Computed values

compound & space group & case & functional & remark & result & measured \\
\hline
SnPb2SeTe2 & P-3m1 & +1.2% uniaxial strain along [11-20] & DFT (r2SCAN) & - & a-axis length 4.505 Å; cell parameter along the c axis 10.96 Å; crystal density 7.422 g cm⁻³; average nearest-neighbour interatomic distance 3.143 Å; minimum first-shell coordination distance d_min of Pb 3.106 Å; longest Pb bond length in the first coordination shell 3.260 Å & - \\
manganese(II) bromide & C2/m & at 3 GPa & rev-vdW-DF2 & - & V/N 23.7 Å³/atom & - \\
GaAlAsSb & P3m1 & -1.6% uniaxial strain along [0001] & PET-OMAD-S (machine-learned potential) & - & V/N 25.4 Å³/atom & - \\
La2ScInO6 & Fm-3m & - & DFT (r2SCAN) & - & calculated bandgap energy 2.98 eV & - \\
hafnium silicate & F-43m & -3.6% uniaxial strain along [111] & PBE+D3(BJ) & - & ΔE vs. the undeformed cell 7.016 meV per atom; axial stress under uniaxial loading (tensile positive) -2.570 GPa & - \\
Ni2GeSi & P21 & +2.4% biaxial strain in the (001) plane & DFT (LDA) & - & N(E) within ~0.2 eV of EF 0.378 states/eV per atom & - \\
B2 CoFe & Pm-3m & - & MEAM (force field) & - & V/N 11.7 Å³/atom & volume 11.66 Å³/atom (diffraction) \\
TiWAl6 & C2/m & - & PET-OMat-S (machine-learned potential) & - & frequency of the lowest Γ-point optical mode (negative values denote imaginary frequencies) 147.8 cm-1 & - \\
Mg4ZnS2Te3 & Cm & on the lattice of Cd4ZnS2Te3 & SCAN & - & hole effective mass (harmonic mean over directions) 0.397 m_0 & - \\
Ni2PtPd & I4/mmm & - & r2SCAN+rVV10 & - & calculated bandgap energy 0.00 eV & - \\
chromium(III) sulfide & R-3 & - & PET-OMat-S (machine-learned potential) & - & V/N 17.1 Å³/atom & - \\
YNi4B & P6/mmm & +3% uniaxial strain along [11-20], other dimensions held & DFT (PBEsol) & - & N(E) within ~0.4 eV of EF 0.590 states/eV per atom; ΔE vs. the undeformed cell 8.870 meV per atom; axial stress under uniaxial loading (tensile positive) 7.718 GPa & - \\
Mg5Cd3S8 & P-4 & - & SevenNet-0 (machine-learned potential) & - & formation energy -1.12 eV atom⁻¹ & - \\
La8Te & P-62m & - & r2SCAN+D4 & - & N(E) within ~0.2 eV of EF 1.364 states/eV per atom & - \\
c-boron nitride & - & -1% biaxial strain in the (001) plane & HSE06@PBE & - & calculated smallest direct gap 10.55 eV & BN (hexagonal (h-BN), P63/mmc): smallest direct gap 6.45 eV (film, doped, 300 K, photocurrent excitation spectroscopy) \\
Hf2ZrSiO8 & P2 & on the lattice of Hf2ZrTiO8 & SCAN & - & average electron effective mass 1.05 m_0 & - \\
platinum & Fm-3m & - & DFT (PBEsol) & - & N(E) within ~0.2 eV of EF 1.798 states/eV per atom; avg. Fermi velocity vF 4.247 10⁵ m/s; arithmetic mean of the Voigt and Reuss shear moduli 65.59 GPa; Young's modulus E in the Hill approximation 182.7 GPa; C11 351.1 GPa; C12 251.4 GPa & shear modulus 62 GPa, Young's modulus 165 GPa (fcc, 298 K, annealed), C11 346.7 GPa (cubic, single crystal), C12 254 GPa (fcc) \\
O3-sodium cobalt oxide & - & - & DFT (PBE) & - & V/N 9.6 Å³/atom & - \\
Co3Ag & Pmmm & -3% biaxial strain in the (001) plane & PET-OMat-S (machine-learned potential) & - & V/N 12.5 Å³/atom & - \\
Sr2MgTeO6 & C2/m & - & PBE0@PBE & - & calculated bandgap energy 5.14 eV & - \\
Zn4SSe2Te & Pmm2 & - & mBJ & - & calculated bandgap energy 2.41 eV & - \\
delta-AuSn & P63/mmc & +1.5% shear strain between [0001] and [11-20] & DFT (PBE) & - & N(E) within ~0.2 eV of EF 0.333 states/eV per atom; avg. Fermi velocity vF 11.49 10⁵ m/s; ΔE vs. the undeformed cell 0.348 meV per atom; shear component of the stress tensor 0.335 GPa & - \\
CaCoNiAs2 & I-4m2 & -1% biaxial strain in the (110) plane & DFT (PBEsol) & - & out-of-plane strain ε⊥ for the (110) orientation 1.403 % & - \\
Ga4TeSeS2 & P3m1 & +0.5% biaxial strain in the (0001) plane & rVV10 & - & a-axis length 3.861 Å; cell parameter along the c axis 15.85 Å; crystal density 4.461 g cm⁻³; average nearest-neighbour interatomic distance 2.483 Å; minimum first-shell coordination distance d_min of S 2.436 Å; longest S bond length in the first coordination shell 2.440 Å & - \\
PbSi3C4 & Pmm2 & - & GFN1-xTB (tight binding) & - & frequency of the lowest Γ-point optical mode (negative values denote imaginary frequencies) 125.7 cm-1 & - \\
Fe9CoPt2 & P2/m & +3.6% shear strain between [001] and [010] & DFT (LDA) & - & magnetic moment 2.15 μB per atom & - \\
Mg4OsN4 & P-43m & - & DFT (r2SCAN) & - & N(E) within ~0.2 eV of EF 0.440 states/eV per atom; near-EF spin polarization -21.43 % & - \\
SbPbO2 & P63/mmc & - & MACE-MPA-0 (machine-learned potential) & without LO-TO splitting & highest optical phonon frequency at Γ 434 cm-1 & - \\
BaCaNb2O6 & P4/mmm & - & MACE-MPA-0 (machine-learned potential) & - & bulk modulus B 170 GPa & - \\
hafnium titanate & I-4m2 & +1.5% biaxial strain in the (001) plane & PBE0 & - & calculated smallest direct gap 4.565 eV & - \\
Mo3SSe3Te2 & - & 2D sheet, -0.5% biaxial strain in its plane & DFT (LDA) & doubtful & valence band maximum below the vacuum level 5.33 eV & - \\
Ga3Al3PAs5 & P3m1 & - & PET-OMat-S+D3(BJ) (machine-learned potential) & - & bulk modulus B 72 GPa & - \\